First-principles data

DFT-HSE06 run on SrLaAg10 [Pmmm, no. 47], neutral Ag monovacancy (V(Ag)) (site 2 of 5), 24-atom cell finished: density of electronic states g(E) within roughly 0.4 eV on either side of the Fermi level = 0.400 states/eV per atom
DFT-HSE06 run on GeO2(010) slab [Pna2_1, no. 33], 14.3 Å film finished: theoretical Eg = 4.05 eV [experiment: bulk GeO2 (rutile, P42/mnm): band gap = 4.68 eV (10 K, optical absorption)]
DFT-PBEsol run on MgZn4S4Se [Imm2, no. 44], Mg-site Li (Li(Mg)), 1 in 5 finished: substitution energy = 1.57 eV
DFT-HSE06 run on In7As3Sb4 [R3m, no. 160] finished: E_f = -0.26 eV atom⁻¹
optB86b-vdW run on Ti4Rh3 [R-3, no. 148], neutral C in an interstitial position (C(i)), 28-atom cell finished: density of electronic states g(E) within roughly 0.4 eV on either side of the Fermi level = 1.003 states/eV per atom
DFT-r2SCAN run on Hf2Nb16C15 [P1, no. 1], far pair finished: density of electronic states g(E) within roughly 0.4 eV on either side of the Fermi level = 0.302 states/eV per atom
DFT-HSE06 run on Mg4NbPd5 [P4/mmm, no. 123] (remark: doubtful: it includes the strain energy of another functional's geometry) finished: E_f = -0.74 eV atom⁻¹
DFT-r2SCAN run on Ni3AgAl4(110) slab [P4/mmm, no. 123], 8.1 Å film (remark: doubtful) finished: density of electronic states g(E) within roughly 0.2 eV on either side of the Fermi level = 0.492 states/eV per atom
DFT-HSE06 run on Mg2CuAs2O8(001) slab [P-1, no. 2], 18.6 Å film finished: E_vac − E_CBM = 4.74 eV
r²SCAN+SOC run on BaCa2Mg [P4/mmm] finished: density of electronic states g(E) within roughly 0.2 eV on either side of the Fermi level = 1.213 states/eV per atom, mean carrier speed at the Fermi energy = 2.834 10⁵ m/s
PET-OMat-S (machine-learned potential) run on V4Ni5 [I4/mmm, no. 139] finished: Hill-averaged shear modulus GH = 66.23 GPa, Young's modulus (Voigt–Reuss–Hill average) = 178.7 GPa, c11 = 280.8 GPa, c12 = 132.1 GPa, c13 = 175.6 GPa, c33 = 245.0 GPa
DFT-r2SCAN run on ScIn3Ga4N8 [Pm, no. 6], N-site As (As(N)) (site 8 of 8), 1 in 16 finished: unit-cell edge length a = 5.920 angstrom, unit-cell parameter b = 3.414 angstrom, lattice parameter c = 10.96 angstrom, average distance from the dopant site to its 4 nearest neighbors = 2.356 angstrom, relative change in mean atomic volume = 4.360 %
DFT-HSE06 run on TiNbC [R3m, no. 160], C-site P (P(C)) (site 2 of 2), 1 in 8 finished: density of electronic states g(E) within roughly 0.4 eV on either side of the Fermi level = 0.459 states/eV per atom
DFT-HSE06 run on YO2 [C2/m, no. 12] finished: V/N = 12.8 Å³/atom [experiment: YO2 (P21/c): volume = 17.16 Å³/atom (diffraction)]
PET-OMat-S (machine-learned potential) run on BaSr3Sb4H4 [P1, no. 1] finished: V/N = 26.8 Å³/atom
TM run on Rb3LaCl6(010) slab [C2/m, no. 12], 12.0 Å film finished: VBM depth below vacuum = 7.05 eV
DFT (LDA) run on PtSi2 [Pnnm], (110) surface, 12.3 Å film (remark: doubtful: it includes the strain energy of another functional's geometry) finished: surface energy = 1.46 J m⁻²
DFT (LDA) run on anti-B-sesquioxide-type Mg3N2 finished: theoretical Eg = 1.64 eV [experiment: Mg3N2 (Ia-3): band gap = 2.8 eV]
DFT-r2SCAN run on wurtzite InAs, In-site Ti (Ti(In)), 1 in 18 (remark: doubtful) finished: substitution energy = 0.03 eV
DFT-r2SCAN run on Hg4Zn6SeSTe8 [Cm, no. 8] finished: V/N = 29.7 Å³/atom
optB88-vdW run on InN [F-43m, no. 216], N-site F (F(N)), 1 in 16 (remark: doubtful: it includes the strain energy of another functional's geometry) finished: substitution energy = -2.04 eV
DFT-PBEsol run on MgZn2SnSe4 [I-42m, no. 121] (remark: doubtful: the cell is unstable against strain in DFT) finished: c11 = 57.66 GPa, c12 = 45.20 GPa, c13 = 44.71 GPa, c33 = 68.02 GPa, c44 = -29.39 GPa
rVV10 run on LiH2N [C2/c, no. 15] finished: V/N = 8.2 Å³/atom [experiment: LiH2N (I-4): volume = 8.15 Å³/atom (diffraction)]
RS-DDH run on Ag3PSe4 [Pmn2_1, no. 31], Ag-site In (In(Ag)) (site 2 of 2), 1 in 12 finished: theoretical widest gap in the density of states around EF = 1.379 eV, theoretical energy gap between occupied and unoccupied states = 1.379 eV